Simulation summary

## RuRh2Ga3 (P-3m1), (10-10) surface, 7.3 Å film
HSE06 results
density of states within about 0.2 eV of the Fermi level: 0.389 states/eV per atom

## In4GaAl3P8 (Cm), neutral P-on-In antisite (site 2 of 3), 32-atom cell
r2SCAN results
mean outward shift of the defect site's first shell of neighbours: -0.100 Å
largest shift of a host atom: 0.335 Å

## (112̄0)-oriented hexagonal Cu3 Ni2 Pt1 surface (P6̄m2), 6.4 Å thick
PBEsol results
work function: 4.79 eV

## tetragonal ordered Cd₀.₂₅Zn₀.₇₅S₀.₅Te₀.₅ (P4̄m2), substitutional arsenic impurity at the tellurium site, 1 out of 8
HSE06 results
calculated widest gap near the Fermi level: 1.412 eV
calculated gap between filled and empty levels: 0.000 eV

## cubic Lu1 Mo1 O6 Ra2 (Fm3̄m), neutral antisite lutetium on the radium sublattice, cell size N_atoms = 40
PBEsol results
density of states within about 0.4 eV of the Fermi level: 0.433 states/eV per atom

## rhombohedral As2 Au1 Cs3 K2 (R3̄m)
r2SCAN results
lattice constant a: 6.040 Å
lattice constant c: 27.73 Å
density: 4.683 g/cm³
mean distance to the nearest neighbour: 3.161 Å
shortest distance between two atoms: 2.523 Å

## HfPtSi (Pnma)
r2SCAN results
lattice constant a: 6.572 Å
lattice constant b: 3.881 Å
lattice constant c: 7.528 Å
experiment: a = 6.549, b = 3.883, c = 7.506 Å (powder XRD, on the paper's own axes)

## (1 0 0)-oriented tetragonal Au1 Cu1 Sn1 surface (I4/mmm), 8.2 Å thick
r2SCAN results
remark: doubtful: the k-mesh, or the interpolation on it, may be too coarse
work function: 4.46 eV

## monoclinic ordered In₀.₈₇₅Ga₀.₁₂₅As₀.₁₂₅Sb₀.₈₇₅ (Cm), substitutional phosphorus impurity at the antimony site (site 1 of 7), 1 out of 21
PBEsol results
substitution energy: -0.14 eV

## tetragonal Ru1 Sn2 (I4/mcm), substitutional gold impurity at the ruthenium site, 1 out of 8
PBEsol results
density of states within about 0.4 eV of the Fermi level: 0.556 states/eV per atom

## (1 0 1)-oriented tetragonal Al1 Ca4 Sn3 surface (I4/mcm), 8.0 Å thick
HSE06 results
remark: doubtful: it includes the strain energy of another functional's geometry
surface energy: 0.84 J/m²

## Hg2Zn3S4Se (I-4m2), (100) surface, 3.9 Å film
LDA results
ionization potential: 5.94 eV

## chalcopyrite CuGaSe₂, substitutional tantalum impurity at the gallium site, 1 out of 10
PBEsol results
substitution energy: 1.99 eV

## triclinic Rh1 Si3 Y3 (P1̄), neutral yttrium interstitial, cell size N_atoms = 28
BEEF-vdW results
density of states within about 0.4 eV of the Fermi level: 0.542 states/eV per atom

## monoclinic Cu2 Hg1 S1 Se3 Sn1 (Cm), substitutional chlorine impurity at the selenium site (site 1 of 2), 1 out of 12
r²SCAN+rVV10 results
remark: doubtful: it includes the strain energy of another functional's geometry
substitution energy: 0.12 eV

## Na2MnSnO4 (P2/m), Al substituting for Mn, 1 in 4
r2SCAN results
density of states within about 0.4 eV of the Fermi level: 0.055 states/eV per atom
spin polarisation near the Fermi level: -1.77 %
net spin moment of the cell: 14.93 μB
largest spin moment on one atom: 4.398 μB

## Ta2Nb2Ru (I4/mmm)
PBEsol results
volume: 16.6 Å³ per atom

## L12 Fe₃Ga (Pm3̄m), substitutional manganese impurity at the iron site, 1 out of 24
PBEsol+DMFT results
largest lasting moment of a d shell in the paramagnet: 2.584 μB
largest instantaneous moment of a d shell: 3.014 μB

## monoclinic ordered In₀.₂₅Ga₀.₇₅Se₀.₇₅S₀.₂₅ (Pm)
PET-OMat-S+D3(BJ) (machine-learned potential) results
lowest optical phonon at the zone centre (negative if imaginary): 19.00 cm⁻¹

## monoclinic Al1 Na1 Se2 (C2/m), neutral antisite sodium on the aluminum sublattice, cell size N_atoms = 48
HISS results
calculated widest gap near the Fermi level: 3.115 eV
calculated gap between filled and empty levels: 3.115 eV

## YbZn11 (I41/amd), In substituting for Zn (site 1 of 3), 1 in 22
HSE06 results
substitution energy: 0.21 eV

## Li2TlCl3, (010) film, about 8 Å thick (on the ordered crystal's own axes), with Rb for the outermost Tl
LDA results
ionization potential: 6.12 eV

## Sr2CuGaO3S (P4/nmm)
HSE06 results
calculated band gap: 2.06 eV
experiment: band gap = 2.43 eV (powder, diffuse reflectance)

## rhombohedral Al1 La2 O6 Sc1 (R3)
evGW0@PBEsol results
calculated widest gap near the Fermi level: 6.840 eV
calculated gap between filled and empty levels: 6.840 eV